r²SCAN+rVV10 gives LiTaTeO6 [P-421m] a shear elastic modulus of 65 GPa and a Young's modulus of elasticity of 162 GPa.

the study of doping limits (r²SCAN, against HSE06's band edges) gives rhombohedral CdIn$_4$P$_4$S [R3m, No. 160] an n-type doping limit below the conduction band minimum of -0.204 eV and a p-type pinning level E$_{pin}$ − E$_{VBM}$ of 0.38 eV.

r²SCAN predicts that the (10-12) surface of Mg2TiIr3 [P-3m1] (remark: on (10−12), next to Ir and Ti) has a final-state energy for CH$_4$ dissociation onto adjacent sites (r2SCAN) of -0.97 eV.

r²SCAN+rVV10 predicts that triclinic calcium magnesium zinc telluride CaMg$_8$Zn$_3$Te$_{12}$ [P1, No. 1] has a K$_0$ of 40 GPa.

r²SCAN gives rhombohedral Ta-Ru compound Ta$_4$Ru [R-3m, No. 166] an enthalpy of formation of -0.23 eV per atom.

r²SCAN+rVV10 gives ScInS3 [Cmc21] an effective static dielectric constant seen by a point charge of 11.9.

r²SCAN predicts that a (001)-oriented tetragonal hafnium tantalum nitride Hf$_4$TaN$_4$ surface [I4/m, No. 87] (remark: on (001), next to Hf and Ta) has a dissociation barrier of adsorbed N$_2$ (r2SCAN) of 0.40 eV and a final-state energy for N$_2$ dissociation onto adjacent sites (r2SCAN) of -2.62 eV.

the study of a defect (r²SCAN, along one configuration coordinate) predicts that manganese substituting for phosphorus in orthorhombic Cu$_3$PS$_2$Se$_2$ [Pmn2$_1$, No. 31] has a full width at half-maximum (FWHM) of the defect-related PL band at 300 K of 0.15 eV.

evGW0 from r²SCAN predicts that monoclinic bismuth scandium oxide BiScO$_4$ [P2/c, No. 13] has a smallest direct gap from eigenvalue self-consistent GW0 of 2.96 eV.

r²SCAN gives a (001)-oriented tetragonal yttrium cobalt germanide YCo$_2$Ge$_2$ surface [I4/mmm, No. 139] a γ$_{surf}$ of 1.45 J m-2.

r²SCAN predicts that a (001)-oriented monoclinic Mg-Cu compound Mg$_4$Cu surface [C2/m, No. 12] (remark: on (001), next to Mg) has an energy barrier for dissociating gaseous H$_2$ on the surface (r²SCAN) of 0.888 eV, a r²SCAN transition state energy for dissociative chemisorption of H$_2$ of 0.89 eV and a final-state energy for H$_2$ dissociation onto adjacent sites (r2SCAN) of -0.19 eV.

r²SCAN gives a (121)-oriented orthorhombic hafnium palladium arsenide Hf$_3$Pd$_4$As$_4$ surface [Immm, No. 71] a work function Φ of 4.62 eV.

HSE06 predicts that Ca3PbS4 [R-3m] has a theoretical E$_g$^dir of 3.02 eV and a theoretical E$_g$^SOC of 2.61 eV.

r²SCAN gives PrMo6S8 [R-3] a mean atomic volume of 18.7 Å³/atom.

r²SCAN predicts that orthorhombic La-Cu compound LaCu$_3$ [Pnma, No. 62] has an enthalpy of formation of -0.14 eV per atom.

G0W0 with spin-orbit coupling predicts that triclinic sodium tungsten oxide Na$_4$WO$_5$ [P-1, No. 2] has a theoretical band gap of 5.91 eV.

r²SCAN predicts that a hydrogen interstitial defect in tetragonal Co-Pd-Pt compound CoPd$_2$Pt$_2$ [I4/mmm, No. 139] has a single-atom hydrogen binding energy in the host of 0.07 eV, a volume change on inserting one H atom of 4.2 Å3 and a change in total cell magnetisation on addition of one hydrogen atom of -0.69 μ_B.

r²SCAN gives a neutral oxygen monovacancy in rhombohedral magnesium manganese oxide MgMnO$_3$ [R-3, No. 148] (O-rich) a defect formation enthalpy ΔH$_f$ of 3.84 eV.

r²SCAN predicts that monoclinic magnesium rhodium indium silicide Mg$_{32}$Rh$_{31}$InSi$_{32}$ [Cm, No. 8] has a magnetic moment per atom of 0.00 Bohr magnetons per atom.

r²SCAN+rVV10 predicts that Ho2MgTe4 [Fd-3m] has a mean atomic volume of 34.2 Å³/atom.

r²SCAN+rVV10 gives monoclinic GeSe$_4$Sr$_2$ [P2$_1$/m, No. 11] a mean atomic volume of 28.2 Å³/atom. In experiments on GeSe4Sr2 (Ama2), the volume is 28.70 Å³/atom (diffraction).

r²SCAN predicts that tetragonal Ta-Rh-Al compound TaRh$_4$Al$_5$ [P4/mmm, No. 123] has a magnetic moment per atom of 0.00 Bohr magnetons per atom.

r²SCAN+rVV10 gives hexagonal indium gallium selenide InGaSe$_3$ [P6$_1$, No. 169] an enthalpy of formation of -0.69 eV per atom.

an estimate of Ce³⁺'s light (PBEsol ΔSCF and a learned potential's force constants) gives monoclinic B$_2$MgO$_6$Sr$_2$ [C2/m, No. 12] an estimated Stokes shift for trivalent cerium of 0.63 eV and an estimated spectral width of each of the two luminescence bands of trivalent cerium at 300 K of 318 meV.

GW (G₀W₀@HSE06) gives cubic ordered Mg$_{0.75}$Zn$_{0.25}$S [P-43m, No. 215] (start: HSE06) a theoretical band gap of 5.18 eV.

r²SCAN+rVV10 gives CuMg2GaSe4 [I-42m] a shear elastic modulus of 22 GPa and a Young's modulus of elasticity of 58 GPa.

derived from a search for surface states (r²SCAN) predicts that monoclinic BeN$_4$Si$_2$Zn [Pc, No. 7] (remark: may differ on a face or cut of like energy) has a semilocal E$_g$(surface)/E$_g$(bulk) of 54 %.

r²SCAN predicts that a fluorine interstitial defect in orthorhombic La-Ni-Zn-Al compound LaNi$_2$ZnAl$_4$ [Immm, No. 71] has a single-atom fluorine binding energy in the host of 3.82 eV, a volume change on inserting one F atom of 10.9 Å3 and a change in total cell magnetisation on addition of one fluorine atom of 0.00 μ_B.

r²SCAN+rVV10 predicts that orthorhombic CSe$_8$Te$_{24}$Zn$_{32}$ [Cmm2, No. 35] (no spin) has a mean atomic volume of 26.5 Å³/atom.

r²SCAN predicts that a (123)-oriented tetragonal AgCuHgSe$_4$Sn surface [I-4, No. 82] has a γ$_{surf}$ of 0.39 J m-2.

r²SCAN predicts that cubic iron aluminum boride Fe$_{21}$Al$_2$B$_6$ [Fm-3m, No. 225] has a magnetic moment per atom of 1.72 Bohr magnetons per atom.

r²SCAN predicts that rhombohedral yttrium oxide Y$_6$O [R-3, No. 148] has a volumetric mass density of 4.67 g/cc, a cohesive energy of the solid of 4.80 eV per atom and a DOS at E$_F$ of 0.612 per eV per atom.